When monoclinic Ga7InN8 (Cm) is calculated with r2SCAN, the V/N is 11.9 A^3/atom.
We ran r2SCAN on monoclinic IrTaTi4(20-1) surface (C2/m) and found that its γ_surf is 2.17 J m⁻².
When monoclinic Ta2Te3 (C2/m) is calculated with r²SCAN+rVV10, the enthalpy of formation is -0.42 eV per atom.
When monoclinic Bi3La12SbO28 (C2/m) is calculated with r²SCANh, the theoretical band-gap energy is 2.89 eV.
We ran RPBE against the same mixture relaxed again on cubic PdMgLiSb (F-43m) (compare: mixture) and found that its RPBE reaction energy for formation from the competing phases is 74 meV atom⁻¹.
When triclinic Ti2Ba5N6 (P-1) is calculated with HSE06, the V/N is 20.0 A^3/atom.
When tetragonal Bi2Sr4O (I4mm) is calculated with r²SCAN+rVV10, the ρ is 5.95 g cm⁻³, the E_hull (compound itself excluded from the hull) is -72 meV atom⁻¹ and the cohesive energy per atom is 3.97 eV per atom.
When monoclinic Sn5Cu6 (C2/c) is calculated with r²SCAN+rVV10, the theoretical band-gap energy is 0.00 eV. In experiments on Sn5Cu6 (C2/c), the band gap is 0 eV (metallic, no gap).